Computed values

Q: What does PBE give for EuPdSb (Pnma)?
A: The volumetric mass density is 8.77 g/cm3, the energy above the convex hull of competing phases is -104 meV atom⁻¹, the cohesive energy Ec is 3.76 eV/atom and the DOS(EF) is 1.03 per eV per atom.

Q: What does r2SCAN give for monoclinic Rh₄Bi₂SbAs (Pm)?
A: The atomic volume is 19.3 Å^3/atom.

Task: estimate the r2SCAN result for tetragonal Lu₃UN₄ (I4/mmm).
Answer: atomic volume 13.6 Å^3/atom

Q: What does r2SCAN give for tetragonal Fe₂Co₄B₃ (I4/mcm)?
A: The atomic volume is 8.8 Å^3/atom.

Task: estimate the r2SCAN result for rhombohedral Th₃PaO₈ (R3̄m).
Answer: largest local moment 0.77 μB, μ0M 0.07 T and lowest energy among non-FM spin configurations, referenced to FM 16 meV per magnetic atom

Task: estimate the PBE result for PrRe2B6 (Immm).
Answer: modulus of rigidity (G) 149 GPa and Young's modulus E 374 GPa

Q: What does r2SCAN+rVV10 give for tetragonal KTcF₆ (P4₂/mcm)?
A: The calculated Eg (direct) is 0.44 eV.

Q: What does r2SCAN+U give for monoclinic V₃O₃F₂ (C2/c)?
A: The volumetric mass density is 4.47 g/cm3.

Q: What does r2SCAN give for triclinic Li₁₁BiO₈ (P1̄)?
A: The calculated VBM–CBM gap is 2.37 eV.

Task: estimate the PBE result for rhombohedral MnMoF₆ (R3̄).
Answer: atomic volume 15.9 Å^3/atom

In the lab, Mn2TiO4 (Fd-3m) shows a volume of 11.67 Å³/atom (diffraction).
Q: What does r2SCAN+U give for Mn2TiO4 (Fddd)?
A: The atomic volume is 12.4 Å^3/atom.

Q: What does r2SCAN give for rhombohedral Hf₂TiN₄ (R3m)?
A: The formation energy is -1.74 eV/atom.

Task: estimate the r2SCAN+U result for Li5Co4O9 (P-3m1).
Answer: volumetric mass density 4.75 g/cm3, energy above the convex hull of competing phases 48 meV atom⁻¹ and DOS(EF) 0.15 per eV per atom

Task: estimate the r2SCAN result for trigonal Th₂GeH₃ (P3̄m1).
Answer: atomic volume 16.1 Å^3/atom

Q: What does PBE give for hexagonal RbNiBr₃ (P6₃/mmc)?
A: The largest local moment is 1.39 μB, the μ0M is 0.00 T and the lowest energy among non-FM spin configurations, referenced to FM is -11 meV per magnetic atom.

In the lab, Mn4Al11 (P-1) shows a volume of 14.45 Å³/atom (diffraction).
Task: estimate the r2SCAN result for Mn4Al11 (P-1).
Answer: atomic volume 14.2 Å^3/atom

Q: What does PBEsol give for orthorhombic Ca₂Pd₄GeAs (Pmn2₁)?
A: The thermal pressure coefficient at room temperature (PBEsol) is 4.37 MPa/K.

Task: estimate the r2SCAN result for monoclinic Tl₂Hg₃Te₄ (C2/c).
Answer: net magnetic moment μ 0.00 μ_B/atom

Q: What does r2SCAN give for hexagonal TiOsSi (P6̄2m)?
A: The volumetric mass density is 10.59 g/cm3, the cohesive energy Ec is 6.59 eV/atom and the DOS(EF) is 0.596 per eV per atom.

Q: What does r2SCAN give for rhombohedral K₃(B₁₂H₁₂)I (R3̄m)?
A: The formation energy is -0.50 eV/atom.

Task: estimate the r2SCAN+U result for tetragonal Rb₂AgMnF₆ (I4/mmm).
Answer: net magnetic moment μ 0.40 μ_B/atom

Task: estimate the r2SCAN+rVV10 result for tetragonal LiAl(BH₄)₄ (P4̄).
Answer: volumetric mass density 0.90 g/cm3, energy above the convex hull of competing phases -5 meV atom⁻¹ and cohesive energy Ec 3.27 eV/atom

Q: What does r2SCAN+U give for schafarzikite-type NiSb₂O₄?
A: The B0 is 65 GPa.

Q: What does r2SCAN give for rhombohedral CoTcSb₂O₆ (R3)?
A: The net magnetic moment μ is 0.00 μ_B/atom.

Q: What does r2SCAN+rVV10 give for orthorhombic Ba₃Au₄Se₄F₂ (Fmmm)?
A: The volumetric mass density is 8.13 g/cm3, the energy above the convex hull of competing phases is 24 meV atom⁻¹ and the cohesive energy Ec is 4.40 eV/atom.

Task: estimate the r2SCANh result for LuO(OH) (Pnma).
Answer: atomic volume 11.3 Å^3/atom

As measured, HfO2 (monoclinic, P21/c) has a formation enthalpy of -1144.7 kJ/mol (298 K).
Q: What does r2SCAN give for orthorhombic HfO₂ (P2₁2₁2)?
A: The formation energy is -3.72 eV/atom.

Q: What does r2SCAN give for hexagonal YPdSi (P6̄m2)?
A: The atomic volume is 19.4 Å^3/atom.

Task: estimate the r2SCAN+rVV10 result for tetragonal CsTlSe₂ (I4/mcm).
Answer: atomic volume 33.4 Å^3/atom

Task: estimate the HSE06 result for triclinic Pd₃BrCl₅ (P1̄).
Answer: calculated VBM–CBM gap 2.09 eV

As measured, Si (diamond, Fd-3m) has a smallest direct gap of 3.35 eV (0 K, at zone centre).
Task: estimate the G0W0 from HSE06 result for tetragonal Si (P4₁2₁2) (start: HSE06).
Answer: min. Eg^dir (G0W0, HSE06 start) 2.44 eV and smallest vertical gap relative to the band gap Eg, both from HSE06-based G₀W₀ 0.44 eV

Q: What does r2SCAN give for hexagonal Ba₃Hf₃O₆(BO₃)₂ (P6̄2m)?
A: The net magnetic moment μ is 0.00 μ_B/atom.